Simulation summary

Crystal & Space group & System & Functional & Remark & Result & experimental value \\
\hline
cooperite (platinum(II) sulfide) & - & - & PBEsol & - & wavenumber of the lowest-lying optical phonon at the Brillouin zone centre (negative if imaginary) 107.2 cm^-1 & - \\
V$_{2}$In$_{4}$O$_{7}$ & P$\bar{3}$m1, No. 164 & - & PBE+U & - & formation energy per atom -1.78 eV per atom & - \\
NiPtCo$_{2}$Ge$_{8}$ & C2/m, No. 12 & +1.6% biaxial strain parallel to (001), zero out-of-plane strain & PET-OMat-S (machine-learned potential) & - & elastic strain energy 6.028 meV atom⁻¹; average in-plane normal stress (+ tensile, − compressive) 3.654 GPa & - \\
Al$_{2}$GaInSb$_{4}$ & P1, No. 1 & 46% unlike-species pairs, Cm ordering & LDA & doubtful: the gap is so narrow that the bands may be crossed or inverted & computed bandgap energy 0.06 eV & - \\
ε-Ti2N & P42/mnm & - & GFN1-xTB (tight binding) & - & V/N 12.3 A^3/atom & volume = 12.37 Å³/atom (diffraction) \\
HgVSc & I4mm, No. 107 & - & PET-OMat-S (machine-learned potential) & not the ground state & bulk modulus B 91 GPa & - \\
Cu & Fm-3m & - & GFN1-xTB (tight binding) & - & aggregate compressional wave velocity V$_{P}$ 3.577 km/s; transverse elastic wave velocity in the polycrystal 1.556 km/s; elastic-constant Debye temperature T$_{D}$ 217.1 K & longitudinal speed of sound = 4800 m/s (298 K, approximate typical value), transverse speed of sound = 2.27 km/s (298 K), Debye temperature = 340 K (approximate value) \\
SiO$_{2}$ (silica) & Pna2$_{1}$, No. 33 & -0.75% [001] uniaxial strain & PET-MAD-S 1.6 (machine-learned potential) & - & V/N 14.6 A^3/atom & unstrained SiO2 (P3221): volume = 12.57 Å³/atom (diffraction) \\
Al$_{2}$Mo$_{3}$TiC$_{2}$ & P3m1, No. 156 & +2% [0001] uniaxial strain & PBEsol & doubtful: the k-mesh, or the interpolation on it, may be too coarse & density of states N(E) averaged over approximately E$_{F}$ ± 0.2 eV 0.404 states/eV per atom & - \\
Bi$_{3}$SbTe$_{6}$ & - & atomically thin sheet, uniaxial Δa/a$_{0}$ = -2.4%, with a the shortest lattice vector & PBE & - & elastic strain energy 3.410 meV atom⁻¹; uniaxial stress as force per unit width (positive for tension) -1.324 N/m & - \\
LaYP2 & P4/mmm & - & PET-MAD-S 1.6 (machine-learned potential) & - & formation energy per atom -1.80 eV per atom & - \\
LaFeO$_{3}$ (lanthanum ferrite) & Pm$\bar{3}$m, No. 221 & - & PBE+rVV10L & - & magnetization M 0.53 Bohr magnetons per atom & LaFeO3 (orthorhombic perovskite, Pnma): saturation moment per atom = 0.0088 μB (single crystal, in a saturating field, weak ferromagnetic moment of canted antiferromagnet) \\